Q: What does GGA-PBEsol give for Al2 As3 B1 In2 P2 (space group Cm, #8)?
A: The mean atomic volume is 21.5 Å^3/atom.

Task: estimate the r²SCAN result for BaMg5Pt2 (space group Immm).
Answer: mean atomic volume 23.6 Å^3/atom

Task: estimate the SG4 result for A15 Ta3Au (space group Pm-3n).
Answer: mean atomic volume 17.4 Å^3/atom
In the lab, it shows a volume of 17.78 Å³/atom (diffraction).

Task: estimate the r²SCAN result for B6 Ca1 Cr1 V1 (space group Imm2, #44).
Answer: mean atomic volume 9.4 Å^3/atom